DFT results

tetragonal ScAg$_4$ (space group I4/m) by r2SCAN -> shear modulus 39 GPa, Young's modulus of elasticity 105 GPa
orthorhombic PbSn$_2$O$_6$ (space group Pbcn) by r2SCAN -> shear modulus 74 GPa, Young's modulus of elasticity 194 GPa
Ca2V2O7 (space group C2/m) by r2SCAN -> shear modulus 32 GPa, Young's modulus of elasticity 84 GPa
tetragonal Ti$_2$TaRe$_3$ (space group P4/mmm) by r2SCAN -> shear modulus 108 GPa, Young's modulus of elasticity 284 GPa
monoclinic Zn$_2$TeS (space group Cm) by r2SCAN+rVV10 -> shear modulus 30 GPa, Young's modulus of elasticity 77 GPa
CuMg2ScTe4 (space group I-42m) by r2SCAN+rVV10 -> shear modulus 12 GPa, Young's modulus of elasticity 33 GPa
orthorhombic Ta$_3$BC$_2$ (space group Cmcm) by r2SCAN -> shear modulus 206 GPa, Young's modulus of elasticity 507 GPa
Si7As5 (space group P2/m) by r2SCAN -> shear modulus 17 GPa, Young's modulus of elasticity 43 GPa
orthorhombic MnCo$_3$ (space group Cmcm) by r2SCAN -> shear modulus 105 GPa, Young's modulus of elasticity 265 GPa
orthorhombic MoSi$_2$ (space group Pnma) by r2SCAN -> shear modulus 159 GPa, Young's modulus of elasticity 379 GPa; vs measured: MoSi2 (I4/mmm): Young's modulus 407 GPa (ceramic, sintered); MoSi2 (tetragonal, I4/mmm): shear modulus 164.8 GPa (about 95% dense, 5.991 g/cc)
cubic LaInSe$_2$ (space group Fd-3m) by r2SCAN+rVV10 -> shear modulus 19 GPa, Young's modulus of elasticity 50 GPa
orthorhombic Al$_5$AsP$_4$ (space group Cmc2$_1$) by r2SCAN+rVV10 -> shear modulus 48 GPa, Young's modulus of elasticity 122 GPa
orthorhombic FeGeSi (space group Cmce) by r2SCAN -> shear modulus 112 GPa, Young's modulus of elasticity 276 GPa
rhombohedral Ta$_3$W$_2$B$_{12}$ (space group R-3m) by r2SCAN -> shear modulus 196 GPa, Young's modulus of elasticity 487 GPa
orthorhombic K$_3$LiSi$_4$ (space group Pnma) by r2SCAN -> shear modulus 8 GPa, Young's modulus of elasticity 21 GPa
Fe2VGe (space group Fm-3m) by r2SCAN -> shear modulus 104 GPa, Young's modulus of elasticity 262 GPa
rhombohedral LiC$_6$ (space group R-3m) by r2SCAN -> shear modulus 125 GPa, Young's modulus of elasticity 298 GPa
orthorhombic Nd$_2$BeO$_3$ (space group Immm) by PBEsol -> shear modulus 95 GPa, Young's modulus of elasticity 239 GPa
cubic Li$_2$Cd$_3$Te$_4$ (space group P-43m) by r2SCAN+rVV10 -> shear modulus 13 GPa, Young's modulus of elasticity 35 GPa
monoclinic AgGeTaO$_5$ (space group C2/c) by r2SCAN -> shear modulus 39 GPa, Young's modulus of elasticity 105 GPa
Cu3Ta2O8 (space group P-1) by r2SCAN+U -> shear modulus 59 GPa, Young's modulus of elasticity 153 GPa
orthorhombic La$_3$TaO$_7$ (space group Pnma) by r2SCAN -> shear modulus 63 GPa, Young's modulus of elasticity 159 GPa
orthorhombic Mo$_2$C by r2SCAN -> shear modulus 156 GPa, Young's modulus of elasticity 401 GPa; vs measured: shear modulus 139 GPa (ultrasonic pulse-echo), Young's modulus 351 GPa (ultrasonic pulse-echo)
cubic CuAuBe$_2$ (space group Fm-3m) by r2SCAN -> shear modulus 57 GPa, Young's modulus of elasticity 154 GPa
K2Sb4S7 (space group C2/c) by r2SCAN+rVV10 -> shear modulus 12 GPa, Young's modulus of elasticity 30 GPa
OsAsS (space group P21) by r2SCAN+rVV10 -> shear modulus 126 GPa, Young's modulus of elasticity 308 GPa
CuNi3O4 (space group I4/mcm) by r2SCAN+U -> shear modulus 91 GPa, Young's modulus of elasticity 237 GPa
cubic Os$_2$HfSi (space group Fm-3m) by r2SCAN -> shear modulus 118 GPa, Young's modulus of elasticity 310 GPa
monoclinic Mg$_2$AgBi$_2$ (space group C2/m) by r2SCAN+rVV10 -> shear modulus 12 GPa, Young's modulus of elasticity 33 GPa
TiSnF6 (space group P1) by r2SCAN -> shear modulus 12 GPa, Young's modulus of elasticity 28 GPa
tetragonal CaGd$_2$ThAs$_4$ (space group I4/mmm) by r2SCAN -> shear modulus 50 GPa, Young's modulus of elasticity 122 GPa
IrTeSe (space group Pnma) by r2SCAN -> shear modulus 54 GPa, Young's modulus of elasticity 136 GPa